First-principles data

Formula, Symmetry, measured, Method, Average volume per atom [Å³ per atom]
delafossite LuAgO₂, -, -, HSE06, 15.8
VZn2, I4/mmm, -, r2SCAN, 13.8
WSi, "P4/nmm, #129", -, r2SCAN, 14.0
YTi2Ga4, I4/mmm, volume 17.65 Å³/atom (diffraction), r2SCAN, 17.7
Zr2CN, R-3m, -, r2SCAN, 12.6
Mg₃Au₂Sn, "P4/mmm, #123", -, r2SCAN, 19.5
Y2RuIn, P4/mmm, -, r2SCAN, 23.2
Ca₂Mg₂Al₁₅, "R3̄m, #166", -, r2SCAN, 18.8
spinel Cu2GeO4, I41/amd, -, r2SCAN+U, 10.6
YHf₃N₄, "P6₃/mmc, #194", -, r2SCAN, 12.2
Hg7Cd24PdTe32, P2, -, r2SCAN+rVV10, 34.4
phi-AgIn2, I4/mcm, volume 22.17 Å³/atom (diffraction), r2SCAN, 22.4
Sc4Sb3S, Cmmm, -, r2SCAN+rVV10, 23.3
NaLiCO3, P-62m, "NaLiCO3 (P1): volume 10.78 Å³/atom (295 K, diffraction)", r2SCAN, 11.0
gadolinium oxyhydride, "Pnma, #62", -, r2SCAN, 13.2
K₂GeBr₄Cl₂, "I4/mmm, #139", -, r2SCAN+rVV10, 28.4
ordered In₀.₇₅Al₀.₂₅P, "P4̄m2, #115", -, r2SCAN, 24.3
Ba₆MgHf(BO₃)₆, "R3̄, #148", -, BEEF-vdW, 14.3
Cr(SO₄)F, "C2/c, #15", -, r2SCAN+U, 11.4
Ag₂TiTeO₆, "R3, #146", -, HSE06, 13.3
barium hexafluorosilicate, "R3̄m, #166", volume 13.08 Å³/atom (diffraction), HSE06, 13.3
Pd5InSe, P4/mmm, -, r2SCAN, 16.5
KZr₅Te₁₀, "P1̄, #2", -, r2SCAN+rVV10, 36.9
Zn₃Al₂Te₆, "R3, #146", -, r2SCAN+rVV10, 29.9
Ba₂ScInO₅, "Ima2, #46", -, r2SCAN, 16.5
RuNb₁₅N₁₆, "Fmm2, #42", -, r2SCAN, 10.7
Ir8As23N, Pm, -, HSE06, 18.6
Fe₃Ni₄Al, "I4/mmm, #139", -, r2SCAN, 11.4
LiTi₂O₄, "C2/m, #12", LiTi2O4 (Fd-3m): volume 10.55 Å³/atom (diffraction), r2SCAN, 10.6
Ba₈Pt₈WTe₇O₄₈, "P312, #149", -, r2SCANh, 15.3
Mg₆TiO₈, "Fm3̄m, #225", -, r2SCAN+U, 10.0
Hf₈AsTe₇Se₃₂, "C2/m, #12", -, vdW-DF-cx, 25.6